DFT results

PBE+U run on spinel cobalt rhodite finished: formation energy from the elements = -1.21 eV per atom
DFT (PBE) run on Ga2YLaO6 in No. 164 (remark: without LO-TO splitting) finished: highest phonon wavenumber at q = 0 (without LO–TO splitting) = 699 cm^-1
PBE0@PBE run on MgNaSb in No. 129 finished: calculated minimum direct band gap = 2.361 eV
PET-OMat-S+D3(BJ) (machine-learned potential) run on 2H-barium manganite in No. 194 (remark: not the ground state) finished: volume per atom = 14.1 Å³/atom [measured: volume = 13.54 Å³/atom (diffraction)]
DFT (PBE) run on SnTaS2 in No. 194 finished: wavenumber of the lowest-lying optical phonon at the Brillouin zone centre (negative if imaginary) = 17.73 cm^-1
HSE06@PBE run on YGe2InTe5 in No. 156, ε_biax = -1% in the (0001) plane finished: calculated Eg = 0.33 eV
RPBE run on ordered Ba0.5Sr0.5ZrO3 in No. 123 (remark: doubtful) finished: hole conductivity effective mass (directional harmonic mean) = 1.276 m_e
DFT (PBEsol) run on GeSi2O6 in No. 5, ε_biax = +2% in the (001) plane finished: ε⊥ (normal to the (001) plane) = -0.754 %
MACE-MPA-0 (machine-learned potential) run on ordered Sr0.5Ca0.5PbSe3 in No. 121 finished: wavenumber of the lowest-lying optical phonon at the Brillouin zone centre (negative if imaginary) = -105.0 cm^-1
HSE06@PBE run on lutetium niobate in No. 115 finished: calculated Eg = 3.93 eV
r2SCAN meta-GGA run on lead chloride, free-standing 2D crystal finished: average electron effective mass = 0.43 m_e
DFT (PBEsol) run on Ni6FePt in No. 225, ε_biax = -1.5% in the (001) plane finished: total magnetic moment per atom = 0.86 μ_B/atom
DFT (PBE) run on rock-salt lanthanum monoselenide finished: C44 = 16.64 GPa, ν_VRH = 0.299, longitudinal sound velocity vl (polycrystalline) = 4.201 km/s, speed of sound (shear waves, polycrystal) = 2.248 km/s, elastic Debye temperature θD = 244.9 K [measured: Debye temperature = 231 K (calorimetric, low-temperature specific heat)]
DFT (PBEsol) run on boron arsenide in No. 216, keeping the BP lattice finished: average electron effective mass = 0.28 m_e
DFT (PBE) run on rhombohedral lanthanum aluminate, ε_biax = -1% in the (0001) plane finished: volume per atom = 11.0 Å³/atom [measured: unstrained LaAlO3 (R-3c): volume = 11.05 Å³/atom (diffraction)]
PET-MAD-S 1.6 (machine-learned potential) run on ReV2NbZr2 in No. 12, ε_biax = +3% in the (010) plane finished: volume per atom = 18.2 Å³/atom
rev-vdW-DF2 run on ordered Hf0.5Ti0.5Ge in No. 59 finished: DOS within ~0.4 eV of EF = 0.468 states/eV per atom
DFT (PBEsol) run on ordered La4N2S1.5Se1.5 in No. 6 finished: a-axis length = 7.052 Å, unit-cell edge length b = 4.045 Å, lattice constant c = 15.39 Å, density = 5.678 g/cc, nearest-neighbor distance averaged over all atoms = 2.570 Å, angle β between the conventional lattice vectors a and c = 90.95 deg
DFT (PBEsol) run on strontium in No. 229 finished: volume per atom = 51.0 Å³/atom [measured: Sr (Fm-3m): volume = 56.32 Å³/atom (diffraction)]
MACE-MPA-0 (machine-learned potential) run on ordered PtGe0.5Si0.5 in No. 26, ε_biax = +1% in the (001) plane finished: elastic strain energy = 2.089 meV per atom, direction-averaged in-plane stress σip (positive for tension) = 2.086 GPa
PET-OMat-S (machine-learned potential) run on PdNiGeSi in P21/m finished: arithmetic mean of the Voigt and Reuss shear moduli = 44.31 GPa, E_VRH = 119.9 GPa
r2SCAN meta-GGA run on NiIrGe in No. 38 finished: formation energy from the elements = -0.14 eV per atom
DFT (PBE) run on TaTiCN in No. 160, at 4 GPa finished: DOS within ~0.2 eV of EF = 0.315 states/eV per atom, mean Fermi speed = 7.078 10⁵ m/s
rev-vdW-DF2 run on Hf3SSe5 in R3, -0.5% biaxial strain in the (0001) plane finished: average electron effective mass = 0.42 m_e